Task: estimate the DFT (PBEsol) result for thallium(I) selenate (Pnma, No. 62) (remark: it relaxed far from the starting structure).
Answer: elastic tensor component C33 35.2 GPa, elastic tensor component C44 4.7 GPa and elastic tensor component C66 6.3 GPa

Q: What does BEEF-vdW give for Th₇Rh₃ (P6₃mc, No. 186)?
A: The E_form is -0.58 eV/atom.
Measurements on it find a formation enthalpy of -757.3 kJ/mol, or -0.7849 eV/atom (hexagonal, 298 K).

Q: What does MS2 give for Nd3Ni13B2 (P6/mmm)?
A: The E_form is -0.29 eV/atom.

Q: What does vdW-DF2 give for hcp technetium (P6₃/mmc, No. 194)?
A: The a-axis lattice constant is 2.817 Å and the c-axis lattice parameter is 4.499 Å.
As measured, it has a = 2.743, c = 4.4 Å (hexagonal).

Q: What does vdW-DF-cx give for CsCdAuS₂ (Cmme, No. 67)?
A: The V/N is 27.3 Å³/atom.
As measured, it has a volume of 27.93 Å³/atom (diffraction).

Q: What does RPBE give for AlB2-type ZrB2 (P6/mmm)?
A: The elastic tensor component C33 is 415 GPa, the elastic tensor component C44 is 240 GPa and the elastic tensor component C66 is 245 GPa.
Experiment gives it a C33 of 436 GPa (single crystal, 300 K, rectangular parallelepiped resonance), a C44 of 248 GPa (hexagonal) and a C66 of 255.4 GPa (single crystal, 300 K, rectangular parallelepiped resonance).

Q: What does DFT-LDA give for WB4 (P63/mmc)?
A: The E_form is -0.27 eV/atom.

Q: What does optB86b-vdW give for HoPO4 (I41/amd) (remark: without LO-TO splitting)?
A: The highest phonon wavenumber at q = 0 (without LO–TO splitting) is 1030 cm^-1.
In the lab, it shows a highest zone-centre phonon of 1055 cm⁻¹ (295 K, micro-Raman).

Q: What does PBE0 give for ferroelectric LiTaO3 (R3c)?
A: The V/N is 10.5 Å³/atom.
Measurements on LiTaO3 (R3c) find a volume of 10.56 Å³/atom (diffraction).

Q: What does BLYP give for shandite-type Co₃Sn₂S₂?
A: The Co spin moment is 0.37 μB.
In the lab, it shows an ordered moment of 0.3 μB (rhombohedral shandite, for Co, earlier transport measurements as cited).

Q: What does RPBE give for Ni3P (I-4)?
A: The Ni spin moment is 0.00 μB.

Task: estimate the r2SCANh result for InSb₂Se₄Br (C2/m, No. 12).
Answer: E_form -0.52 eV/atom

Q: What does BLYP give for lawrencite (iron(II) chloride) (R3̄m, No. 166) (remark: it relaxed far from the starting structure)?
A: The Fe spin moment is 3.50 μB.
Measurements on FeCl2 (R-3m) find an ordered moment of 4.5 μB (rhombohedral, for Fe, neutron diffraction).

Q: What does LC-ωPBE give for chalcopyrite AgInSe2 (I-42d) (on the r2SCAN+rVV10 structure)?
A: The theoretical Eg is 5.36 eV.
Experiment gives it a band gap of 1.23 eV (chalcopyrite, 200 K, optical absorption).

Q: What does r2SCAN+D4 give for Na₂MnGe₂Se₆ (I4/mcm, No. 140)?
A: The a-axis lattice constant is 7.778 Å and the c-axis lattice parameter is 19.003 Å.
Experimentally, it has a = 7.772, c = 19.077 Å (153 K, diffraction).

Task: estimate the HSEsol result for zincblende cuprous chloride.
Answer: isotropic shear modulus 11.6 GPa, polycrystalline Young's modulus E 32.5 GPa, isotropic Poisson ratio ν 0.403, elastic tensor component C11 64.6 GPa, elastic tensor component C12 51.8 GPa and elastic tensor component C13 51.8 GPa
In experiments on CuCl (F-43m), the shear modulus is 8.9 GPa, the Young's modulus is 24.8 GPa, the Poisson's ratio is 0.396 (zincblende, Hill average from single-crystal stiffnesses, ultrasonic pulse), the C11 is 47 GPa (sphalerite, 300 K) and the C12 is 36.2 GPa (sphalerite, 300 K).

Q: What does PBE0 give for Zr₂Co (I4/mcm, No. 140)?
A: The V/N is 19.4 Å³/atom.
Experiment gives it a volume of 18.62 Å³/atom (diffraction).

Q: What does rVV10 give for SrGa2S4 (Fddd)?
A: The a-axis lattice constant is 12.379 Å, the b is 20.745 Å and the c-axis lattice parameter is 20.955 Å.
Experiment gives SrGa2S4 (Fddd) a = 12.222, b = 20.501, c = 20.843 Å (orthorhombic layered, single crystal, 293 K, Fddd setting, single-crystal XRD, on the paper's own axes).

Q: What does PBE0 give for cubic zinc(II) selenide?
A: The static dielectric constant ε0 is 9.1.
Measurements on it find a static permittivity of 9.2 (300 K).

Q: What does r2SCANh give for Cs₂ZnSn₃Se₈ (P2₁2₁2₁, No. 19)?
A: The theoretical smallest direct gap is 2.27 eV.
In experiments on it, the band gap is 2.12 eV (orthorhombic).

Task: estimate the RPBE result for MnSiO3 (P21/c).
Answer: E_form -2.13 eV/atom
In experiments on MnSiO3 (rhodonite, P-1), the formation enthalpy is -1321.6 kJ/mol (298.15 K).

Task: estimate the r2SCAN0 result for tritantalum pentanitride (Cmcm, No. 63).
Answer: E_form -1.32 eV/atom
Experiment gives it a formation enthalpy of -849.8 kJ/mol (powder, high-temperature oxide melt drop solution calorimetry).

Task: estimate the HSE06 hybrid DFT result for C15 GdFe₂.
Answer: V/N 17.9 Å³/atom

Task: estimate the r2SCAN0 result for zincblende zinc(II) sulfide (F4̄3m, No. 216).
Answer: V/N 19.6 Å³/atom
When it is measured, the volume is 19.84 Å³/atom (diffraction).

Task: estimate the revPBE result for vacancy-ordered double perovskite cesium hexaiodotellurate.
Answer: a-axis lattice constant 12.685 Å
Measurements on it find a = 11.589 Å (10 K, time-of-flight neutron powder diffraction).

Q: What does BEEF-vdW give for boron nitride (F4̄3m, No. 216)?
A: The V/N is 6.0 Å³/atom.
Experimentally, it has a volume of 5.91 Å³/atom (diffraction).

Task: estimate the vdW-DF3-opt2 result for hexagonal lutetium manganite (P6₃cm, No. 185).
Answer: V/N 11.8 Å³/atom
Experiment gives LuMnO3 (P63cm) a volume of 11.98 Å³/atom (diffraction).

Task: estimate the optB86b-vdW result for wurtzite GaN (P63mc).
Answer: V/N 11.6 Å³/atom
Measurements on GaN (P63mc) find a volume of 11.52 Å³/atom (diffraction).

Task: estimate the revPBE result for NaCl-type ytterbium monophosphide.
Answer: elastic tensor component C33 151 GPa, elastic tensor component C44 24.1 GPa and elastic tensor component C66 24.1 GPa
Experimentally, YbP (Fm-3m) has a C44 of 62 GPa (NaCl structure, single crystal, Brillouin scattering).

Task: estimate the optB88-vdW result for orthorhombic dicobalt silicide.
Answer: a-axis lattice constant 4.905 Å, b 3.708 Å and c-axis lattice parameter 7.037 Å
Experiment gives it a = 4.906, b = 3.729, c = 7.09 Å (powder, Guinier X-ray diffraction, on the paper's own axes).

Task: estimate the HSE06+D3 result for zinc hexathiohypodiphosphate (C2/m, No. 12).
Answer: a-axis lattice constant 5.897 Å, b 10.210 Å, c-axis lattice parameter 6.590 Å and β 107.29 deg
Measurements on it find a = 5.958, b = 10.325, c = 6.765 Å (monoclinic layered, single crystal, single-crystal XRD, on the paper's own axes).

Task: estimate the rVV10 result for KTaO3 (Pm-3m) (remark: without LO-TO splitting).
Answer: highest phonon wavenumber at q = 0 (without LO–TO splitting) 523 cm^-1
As measured, it has a highest zone-centre phonon of 543 cm⁻¹ (powder, 300 K, infrared reflectivity).